First-principles data

When In2GaAlAs4 [R3m] (-2.25% uniaxial strain along [0001], other dimensions held) is calculated with DFT (LDA) (remark: doubtful: the gap is so narrow that the bands may be crossed or inverted), the calculated minimum direct band gap is 0.031 eV.

When WMn [Pm-3m] is calculated with DFT-PBE (remark: doubtful), the ΔE_f is 0.12 eV/atom.

When TiSiC2 [P63mc] (-1% biaxial strain in the (0001) plane) is calculated with GW (G₀W₀@PBEsol), the calculated minimum direct band gap is 1.397 eV.

When Fe3Co [Cmmm] (+1.6% uniaxial strain along [100]) is calculated with DFT-PBEsol, the calculated energy gap is 0.00 eV.

We ran PET-OMAD-S (machine-learned potential) on Zr3WGe3Si5 [P2] and found that its mean atomic volume is 15.9 Å3/atom.

When HfN [P63/mmc] (+1% biaxial strain in the (0001) plane, other dimensions held) is calculated with DFT (r2SCAN) (remark: doubtful: it includes the strain energy of another functional's geometry), the E_strained − E_unstrained is 3.422 meV per atom.

When Ga6N5P [Cm] is calculated with DFT-PBE, the mean atomic volume is 13.1 Å3/atom.

We ran DFT-PBE on TiPtPd2Si4 [Pm] (-3% uniaxial strain along [010]) and found that its calculated energy gap is 0.00 eV.

We ran HSEsol on a 2D form of PtSSe (remark: doubtful: this k-mesh is coarse for a metal) and found that its workfunction is 4.86 eV.

When GaS [R-3m] is calculated with PET-MAD-S 1.6+D3(BJ) (machine-learned potential), the lowest ω_opt(Γ) (< 0 if imaginary) is 75.85 1/cm.

When SnSi7C8 [Pm] is calculated with GFN1-xTB (tight binding), the polycrystalline longitudinal sound velocity is 9.911 km s⁻¹, the v_t (polycrystal) is 5.800 km s⁻¹ and the θ_D from the mean sound velocity is 848.1 K.

When brizziite (NaSbO3) (+1.2% biaxial strain in the (0001) plane) is calculated with DFT-PBE, the a-axis lattice constant is 5.449 Å, the lattice constant c is 16.16 Å, the calculated density is 4.621 g/cc, the avg. NN distance r_NN is 2.093 Å, the minimum first-shell coordination distance d_min of Sb is 2.026 Å and the distance from Sb to its farthest first-shell neighbor is 2.053 Å. Measurements on unstrained NaSbO3 (E2_2 (ilmenite type), R-3) find a = 5.33, c = 15.98 Å. Measurements on unstrained NaSbO3 (R-3) find a density of 4.8 g/cm³ (powder, commercial grade, about 95% pure).

We ran hybrid DFT (HSE06) on naquite (FeSi) (at 6 GPa) (remark: doubtful: the step to a band edge, which was taken from another method's bands, may not hold here) and found that its calculated minimum direct band gap is 1.406 eV. Experimentally, FeSi (P213) at ambient pressure has a smallest direct gap of 0.08 eV (single crystal, 4.2 K, infrared reflectivity and THz spectroscopy).

When Sn2Ge2Se3Te [P4/mmm] is calculated with DFT (LDA), the elastic stiffness coefficient c44 is 21.56 GPa, the ν (Hill average) is 0.242, the polycrystalline longitudinal sound velocity is 4.199 km s⁻¹, the v_t (polycrystal) is 2.450 km s⁻¹ and the θ_D from the mean sound velocity is 278.2 K.

We ran AM05 on CuAg [Pm-3m] and found that its mean atomic volume is 14.0 Å3/atom.

When BaSrSn2S6 [Imm2] is calculated with DFT-PBEsol, the ΔE_f is -1.05 eV/atom.

When a 2D form of MoSeS is calculated with hybrid DFT (HSE06), the calculated energy gap is 2.00 eV.

We ran DFT-PBEsol on NbVC [P3m1] and found that its DOS within ~0.2 eV of E_F is 0.569 states/eV per atom and its average band velocity magnitude at E_F is 2.245 10⁵ m/s.

We ran PET-OMat-S+D3(BJ) (machine-learned potential) on MoSeTe [R3m] (+2.4% biaxial strain in the (0001) plane, other dimensions held) and found that its lowest ω_opt(Γ) (< 0 if imaginary) is 140.6 1/cm.

When cubic BaTiO3 [Pm-3m] (at 2 GPa) is calculated with DFT (LDA), the electron effective mass m* is 0.54 m_0. In the lab, BaTiO3 (P4mm) shows an electron mass of 6.5 m_e (n-type).

We ran DFT (r2SCAN) on Nb2Se3 [P2_1/m] (-0.5% biaxial strain in the (001) plane) and found that its a-axis lattice constant is 6.567 Å, its lattice constant b is 3.452 Å, its lattice constant c is 9.299 Å, its calculated density is 6.859 g/cc, its avg. NN distance r_NN is 2.576 Å and its minimum first-shell coordination distance d_min of Nb is 2.513 Å. Experiment gives Nb2Se3 (P21/m) a = 6.503, b = 3.434, c = 9.215 Å (diffraction, on the paper's own axes). Experiment gives unstrained Nb2Se3 (Mo2S3 type, P21/m) a density of 7.012 g/cm³ (X-ray density, X-ray diffraction).

When a 2D form of In8Te2Se5S (-1.5% uniaxial strain in its plane, at right angles to a shortest lattice vector) is calculated with HSE06@PBE, the IP is 6.24 eV.

When PtNi3Ge2Si2 [Pm] (at 6 GPa) is calculated with SevenNet-l3i5 (machine-learned potential), the mean atomic volume is 13.2 Å3/atom.

We ran PET-OMat-S (machine-learned potential) on Zr4CN3 [Pm-3m] (at 7.5 GPa) and found that its mean atomic volume is 12.0 Å3/atom.

When ZrMo2N3 [P6322] (+2.4% biaxial strain in the (11-20) plane) is calculated with PET-OMat-S (machine-learned potential), the E_strained − E_unstrained is 19.60 meV per atom and the ⟨σ_∥⟩ (tension positive) is 11.32 GPa.

We ran hybrid DFT (HSE06) on HfTiS4 [Cmmm] (+4.5% biaxial strain in the (001) plane) and found that its calculated minimum direct band gap is 0.758 eV.

We ran DFT-PBEsol on In2PAs [P-4m2] (remark: without LO-TO splitting) and found that its ω_max(Γ) is 296 1/cm.

We ran PBE+U on K4Na2Co2O5 [P4_2/mnm] and found that its total magnetic moment per atom is 0.00 μB/atom.

We ran DFT-PBE on MgZnO2 [P3m1] (-1% biaxial strain in the (0001) plane) and found that its E_strained − E_unstrained is 1.681 meV per atom and its ⟨σ_∥⟩ (tension positive) is -2.077 GPa.

We ran DFT-PBEsol on Ni7Au [Fm-3m] (+3% shear strain between [110] and [001]) and found that its avg. NN distance r_NN is 2.491 Å, its minimum first-shell coordination distance d_min of Ni is 2.491 Å and its distance from Ni to its farthest first-shell neighbor is 2.544 Å.

We ran MACE-MPA-0 (machine-learned potential) on ScZnInO4 [R3m] (+3% shear strain between [0001] and [11-20]) and found that its E_strained − E_unstrained is 1.781 meV per atom and its tangential stress is 1.453 GPa.

When TaVO5 [Pm] (at 15 GPa) is calculated with GW (G₀W₀@PBE), the calculated energy gap is 2.45 eV.